Computed values

Task: estimate the DFT (PBEsol) result for MnRh (Pm-3m) (spins up-up-down).
Answer: calculated E_gap 0.00 eV

Q: What does DFT (r2SCAN) give for Nb5Cr (Cmmm) (+2% biaxial strain in the (001) plane)?
A: The N(E) within ~0.2 eV of E_F is 1.225 states/eV per atom, the strain-induced change in total energy is 9.659 meV/atom and the ⟨σ_∥⟩ (tension positive) is 4.713 GPa.

Q: What does HSE06+BSE give for SrPbHf2O6 (Imm2)?
A: The reflectance (589 nm) is 17.00 % and the n at 589 nm is 2.403.

Q: What does r2SCAN+rVV10 give for Ta5W3 (R32) (-1% uniaxial strain along [0001])?
A: The N(E) within ~0.2 eV of E_F is 0.954 states/eV per atom.

Q: What does DFT (r2SCAN) give for NpP (neptunium phosphide) (P6_3/mmc) (remark: doubtful: it relaxed to a cell whose proportions differ from the given one's by over 8%)?
A: The volume is 24.9 Å3/atom.

Q: What does hybrid DFT (HSE06) give for RbCuWO4 (I-4) (+1.5% biaxial strain in the (001) plane)?
A: The calculated direct band gap is 3.518 eV, the strain-induced change in total energy is 0.738 meV/atom and the ⟨σ_∥⟩ (tension positive) is 0.566 GPa.

Task: estimate the r2SCAN+rVV10 result for CsFeSb (P4/nmm).
Answer: N(E) within ~0.2 eV of E_F 0.618 states/eV per atom and largest single-site spin moment (m_max) 2.847 μ_B

Task: estimate the WC result for CoPt2Pd5 (I4/mmm) (spins ferromagnetic).
Answer: N(E) within ~0.4 eV of E_F 1.463 states/eV per atom, spin polarisation in the vicinity of the Fermi level -31.83 % and largest single-site spin moment (m_max) 2.181 μ_B

As measured, InSe (P63/mmc) has a band gap of 1.34 eV (as the energy of the lowest free exciton, at 17 K, by optical absorption, on a single crystal).
Q: What does evGW@r2SCAN give for β-indium(II) selenide (+1.2% shear strain between [1-100] and [11-20])?
A: The calculated E_gap is 1.55 eV.

Q: What does DFT (PBEsol) give for ScPS2Se2 (P1) (remark: doubtful)?
A: The direction-averaged optical dielectric constant is 7.993 and the orientationally averaged refractive index in the long-wavelength limit is 2.827.

Task: estimate the DFT (PBEsol) result for ordered Ta0.75Nb0.25Ru (I4/mmm) (-1.6% uniaxial strain along [110]).
Answer: N(E) within ~0.2 eV of E_F 0.796 states/eV per atom, strain-induced change in total energy 4.258 meV/atom and uniaxial stress σ (positive in tension) -5.474 GPa

Task: estimate the DFT (PBEsol) result for Al4NP2Sb (Amm2) (+3% shear strain between [010] and [001]).
Answer: N(E) within ~0.2 eV of E_F 0.185 states/eV per atom, strain-induced change in total energy 2.861 meV/atom and τ_shear 1.603 GPa

Task: estimate the PBEsol+SOC result for Ru2Mn (P-3m1) (remark: not the ground state).
Answer: magnetic moment per atom 0.88 Bohr magnetons per atom

Task: estimate the TM result for K2UBr6 (Fm-3m).
Answer: largest single-site spin moment (m_max) 2.111 μ_B

Task: estimate the hybrid DFT (HSE06) result for SrCoZnGa2 (P4/mmm).
Answer: calculated E_gap 0.00 eV

Task: estimate the hybrid DFT (HSE06) result for Hg3Zn3Se4Te2 (P3m1).
Answer: calculated direct band gap 0.560 eV

Task: estimate the PET-MAD-S 1.6 (machine-learned potential) result for Nb3MoC4 (I4/mmm) (on the lattice of Zr3MoC4).
Answer: second-order elastic constant C44 107.5 GPa, Poisson's ratio ν_H in the Hill approximation 0.256, longitudinal sound velocity v_l (polycrystalline) 7.314 km/s, transverse acoustic velocity v_T in polycrystalline form 4.187 km/s and Debye temperature from elastic constants 600.7 K

Q: What does rVV10 give for Sn2NiF6 (P-3) (spins ferromagnetic)?
A: The second-order elastic constant C33 is 61.74 GPa, the second-order elastic constant C44 is 21.62 GPa, the largest single-site spin moment (m_max) is 1.675 μ_B, the Poisson's ratio ν_H in the Hill approximation is 0.278, the longitudinal sound velocity v_l (polycrystalline) is 3.643 km/s and the transverse acoustic velocity v_T in polycrystalline form is 2.019 km/s.

Q: What does DFT (PBEsol) give for Ca2Fe2Cu (Immm) (remark: not the ground state)?
A: The volumetric mass density is 4.436 g cm⁻³, the mean nearest-neighbor separation is 2.594 Å, the cell length a is 4.376 Å, the unit-cell parameter b is 4.696 Å, the unit-cell parameter c is 9.304 Å and the mean bond length between the Fe site and its 4 nearest neighbours is 2.411 Å.

Experiment gives unstrained HfO2 (phase not stated) a band gap of 5.9 eV.
Task: estimate the HSE12 result for tetragonal hafnium dioxide (-0.8% uniaxial strain along [110]).
Answer: calculated E_gap 6.85 eV

Task: estimate the CAM-B3LYP result for ordered K0.25Na0.75I (Cmmm).
Answer: calculated E_gap 7.38 eV

Q: What does MACE-MPA-0 (machine-learned potential) give for LiZrCoSi (P-43m)?
A: The transverse acoustic velocity v_T in polycrystalline form is 3.199 km/s and the Debye temperature from elastic constants is 448.1 K.

Task: estimate the GAM result for VPt (Pm-3m).
Answer: calculated E_gap 0.00 eV

Q: What does DFT (PBEsol) give for TiNiCu2 (P2_1/m) (-1% biaxial strain in the (001) plane)?
A: The N(E) within ~0.2 eV of E_F is 0.686 states/eV per atom, the strain-induced change in total energy is 2.334 meV/atom and the ⟨σ_∥⟩ (tension positive) is -3.021 GPa.